| formula | space group | system | functional | remark | result | experimental value |
|---|---|---|---|---|---|---|
| B2 LiAu | - | (111) plane strained biaxially by +3% | MACE-MPA-0 (machine-learned potential) | - | elastic strain energy 9.860 meV/atom; average in-plane stress (tensile positive) 3.205 GPa | - |
| palmierite-type Sr3V2O8 | - | uniaxially strained by +2.4% along [0001] | PBEsol | doubtful | direction-averaged hole mass mh (harmonic mean) 2.094 m₀ | - |
| monoclinic Ge1 Si1 Sn1 | No. 8 | (001) plane strained biaxially by -1.6% | GFN1-xTB (tight binding) | - | elastic strain energy 4.275 meV/atom; average in-plane stress (tensile positive) -1.643 GPa | - |
| rhombohedral Ni-Ti compound NiTi | No. 166 | - | PBE | - | near-Fermi-level density of states (DOS, window half-width ≈ 0.2 eV) 1.216 states/eV per atom; average electron speed at the Fermi level 2.505 10⁵ m/s; E − E(CsCl-type) 241.4 meV/atom | - |
| tetragonal Pb3 S2 Se1 | No. 139 | uniaxially strained by +0.5% along [001] | PET-OMAD-S (machine-learned potential) | - | volume per atom 27 Å³ per atom | - |
| rhombohedral yttrium iron oxide YFeO3 | No. 167 | - | LDA | - | near-Fermi-level density of states (DOS, window half-width ≈ 0.2 eV) 0.627 states/eV per atom; spin polarization near the Fermi level -89.19 %; largest on-site spin moment 0.873 Bohr magnetons | - |
| alpha-quartz BeF2 | - | - | LDA | doubtful | direction-averaged hole mass mh (harmonic mean) 5.746 m₀ | - |
| Heusler Ru2FeSi | - | - | LDA | - | magnetic moment 0.8 μB per atom | - |
| trigonal Ge5 Si1 | No. 156 | (11-20) plane strained biaxially by +0.75% | Tersoff (force field) | - | volume per atom 22 Å³ per atom | - |
| monoclinic I2 In1 P2 V1 | No. 6 | - | PBE+D3(BJ) | - | formation enthalpy -0.2 eV per atom | - |
| monoclinic O6 Si2 Zr1 | No. 15 | - | MACE-MPA-0 (machine-learned potential) | - | formation enthalpy -3.1 eV per atom | - |
| monoclinic silver copper germanide Ag5CuGe2 | No. 6 | - | PBE+D3(BJ) | - | formation enthalpy 0.1 eV per atom | - |
| yavapaiite-type BaMoP2O8 | - | uniaxially strained by +2% along [001] | PBEsol | - | calculated bandgap energy 0.0 eV | - |
| orthorhombic gold aluminum titanium oxide AuAlTi2O6 | No. 25 | - | LAK | doubtful: it includes the strain energy of another functional's geometry | formation enthalpy -2.5 eV per atom | - |
| In4Ga2P3As3 | Cm | -3% biaxial strain in the (001) plane | LDA | - | a-axis lattice constant 17.35 Å; unit-cell parameter b 3.966 Å; c-axis length 8.355 Å; ρ 5.434 g/cm³; avg. NN distance rNN 2.438 Å; distance from arsenic to the closest atom in its first coordination shell 2.404 Å | - |
| monoclinic Ge3 N8 Si3 | No. 6 | (001) plane strained biaxially by -2% | PBEsol | - | elastic strain energy 11.19 meV/atom; average in-plane stress (tensile positive) -7.916 GPa | - |
| rhombohedral strontium cadmium sulfide SrCd4S5 | No. 166 | - | PBEsol | - | a-axis lattice constant 3.920 Å; c-axis length 47.27 Å; ρ 5.524 g/cm³; avg. NN distance rNN 2.737 Å | - |
| cubic lutetium nitride LuN | No. 225 | - | rev-vdW-DF2 | - | calculated bandgap energy 0.0 eV | band gap = 1.55 eV (rock-salt) |
| monoclinic Cl4 Cu1 Sb1 | No. 10 | - | PBE+D3(BJ) | - | formation enthalpy -0.7 eV per atom | - |
| hexagonal tungsten molybdenum tin sulfide W2MoSnS8 | No. 187 | - | r2SCAN+rVV10 | doubtful: it includes the strain energy of another functional's geometry | formation enthalpy -0.7 eV per atom | - |
| tetragonal tantalum cobalt nickel silicide TaCoNiSi2 | No. 119 | - | PET-OMat-S (machine-learned potential) | - | formation enthalpy -0.5 eV per atom | - |
| rhombohedral mercury zinc sulfide HgZn4S5 | No. 160 | - | Stillinger-Weber (force field) | - | compression modulus 80 GPa | - |
| NbRuRhCo | Pmmm | +3% biaxial strain in the (001) plane | PBEsol | - | near-Fermi-level density of states (DOS, window half-width ≈ 0.2 eV) 0.959 states/eV per atom; average electron speed at the Fermi level 3.775 10⁵ m/s; elastic strain energy 29.63 meV/atom; average in-plane stress (tensile positive) 11.64 GPa | - |
| trigonal As3 Ga8 N5 | No. 156 | - | PBE | - | near-Fermi-level density of states (DOS, window half-width ≈ 0.4 eV) 0.198 states/eV per atom | - |
| orthorhombic tantalum zirconium titanium oxide Ta2ZrTiO8 | No. 25 | - | MACE-MPA-0 (machine-learned potential) | - | lowest optical phonon frequency at Γ (imaginary shown as negative) -172.4 cm-1 | - |
| InGaN2 | P3m1 | - | HSE06@PBE | - | calculated bandgap energy 1.1 eV | In0.5Ga0.5N (alloy, wurtzite, P63mc): band gap = 1.75 eV (film, 295 K, optical absorption) |
| monoclinic Mo-W compound Mo2W3 | No. 12 | - | MACE-MPA-0 (machine-learned potential) | - | formation enthalpy 0.0 eV per atom | - |
| tetragonal lanthanum tin niobium oxide LaSn2NbO6 | No. 123 | - | SevenNet-0 (machine-learned potential) | without LO-TO splitting | ω_max(Γ) 771 cm-1 | - |
| SiSe2 | C2 | -2% biaxial strain in the (001) plane | PBEsol | - | calculated bandgap energy 1.4 eV | unstrained SiSe2 (phase not stated): band gap = 2.4 eV |
| rhombohedral B1 Fe1 Se3 | No. 167 | - | BLYP | doubtful | near-Fermi-level density of states (DOS, window half-width ≈ 0.2 eV) 0.670 states/eV per atom | - |
| ThCu2Sn2 | P4/nmm | +2% biaxial strain in the (001) plane | r2SCAN+SOC | doubtful | near-Fermi-level density of states (DOS, window half-width ≈ 0.2 eV) 0.312 states/eV per atom | - |
| HfS2 | - | sheet, +1.5% uniaxial strain in its plane, at right angles to a shortest lattice vector | HSE06 | - | calculated lowest direct bandgap 2.862 eV | - |